Computed values

Zr2InS4 (space group P2/m)
functional: HSE06
theoretical Eg: 0.0 eV

ZrAuZn (space group Amm2)
functional: r²SCAN
theoretical Eg: 0.0 eV

C1 Cu1 La2 Rh1 (space group #123), at the lattice parameters of La2RhAuC
functional: r²SCAN+D3(BJ)+SOC
theoretical Eg: 0.0 eV

Hg1 O6 Pb2 Zn1 (space group #146)
functional: r²SCAN50
theoretical Eg: 3.8 eV

N3 Nb1 V1 Zr1 (space group #164)
functional: r²SCAN
theoretical Eg: 0.0 eV

Br4 Cl1 I1 In2 (space group #1)
functional: rVV10
theoretical Eg: 1.7 eV

Ge1 Mg4 O8 Sn1 (space group #156)
functional: LDA
theoretical Eg: 2.7 eV

Bi2S2Te (space group C2/m)
functional: HSE06+D3(BJ)
theoretical Eg: 1.6 eV

Sc8Se7S5 (space group C2)
functional: DD-RSH-CAM
theoretical Eg: 1.8 eV

RbAlC2O6 (space group R-3), on the lattice of KAlC2O6
functional: r²SCAN-L
theoretical Eg: 4.8 eV

Al1 F6 Y1 (space group #225), +3% biaxial strain in (001), no Poisson relaxation
functional: HSE06
theoretical Eg: 9.2 eV

Fe1 Ge1 Ir1 Rh1 (space group #216)
functional: r²SCAN
theoretical Eg: 0.0 eV

Bi1 Mn4 Ni4 Sb3 (space group #215)
functional: r²SCAN
theoretical Eg: 0.0 eV

Ba1 Sn1 Sr1 (space group #129), at the lattice parameters of BaCaSn
functional: HSE06
theoretical Eg: 0.3 eV

iron monoboride (space group #62), at the lattice parameters of VB
functional: HSE06
theoretical Eg: 0.0 eV
experiment: unstrained FeB (Pnma): band gap = 0 eV (a metal, no gap)

Cd2 Mg1 S8 Zn5 (space group #156), at the lattice parameters of MgCd2Zn5Se8
functional: HSE06
theoretical Eg: 2.3 eV

Ba2 Mg2 P4 Sr1 (space group #12)
functional: HSE06
theoretical Eg: 0.8 eV

Bi1 Ga1 In3 P3 (space group #8)
functional: LDA
theoretical Eg: 0.0 eV

scheelite-type YVO4 (space group I41/a)
functional: HSE06
theoretical Eg: 4.3 eV
experiment: YVO4 (I41/amd): band gap = 3.8 eV

stannite Cu2CdSiTe4, +3% equibiaxial strain in (110)
functional: PBEsol
remark: doubtful: the gap is so narrow that the bands may be crossed or inverted
theoretical Eg: 0.0 eV

Pb4CdSTe4 (space group R3m), +2.4% shear strain between [11-20] and [1-100]
functional: r²SCAN
theoretical Eg: 0.8 eV

Cu2 S2 Se2 Si1 Zn1 (space group #42)
functional: WC
theoretical Eg: 0.7 eV

tetragonal platinous sulfide, uniaxially strained by -1.5% along [100]
functional: LDA
theoretical Eg: 0.3 eV
experiment: unstrained PtS (tetragonal, B17, P42/mmc): optical gap = 0.8 eV (polycrystal)

skippenite (Bi2Se2Te) (space group R-3m)
functional: LDA
theoretical Eg: 0.4 eV
experiment: Bi2Se2Te (alloy, R-3m): band gap = 0.25 eV (ARPES at 10-80 K)

O1 Ti6 (space group #162), uniaxially strained by -1% along [11-20]
functional: HSE06
theoretical Eg: 0.0 eV

H2HgNCl (space group Pmma)
functional: evGW@r²SCAN
theoretical Eg: 5.5 eV

LiAgSe (space group F-43m)
functional: HSE06
theoretical Eg: 0.5 eV

Be1 Se1 Te1 Zn1 (space group #156), P = 0.5 GPa
functional: mTASK
theoretical Eg: 2.8 eV

Bi1 In1 Te2 (space group #166)
functional: HSE03
theoretical Eg: 0.0 eV

Hg1 K1 P1 Rb1 (space group #186), at the lattice parameters of RbKNaP
functional: HSE06
theoretical Eg: 0.0 eV

Ca2 F2 Se1 (space group #164)
functional: r²SCAN+D3(BJ)-ATM
theoretical Eg: 3.2 eV

La1 O1 Sb1 Ta1 (space group #129)
functional: TM
theoretical Eg: 0.0 eV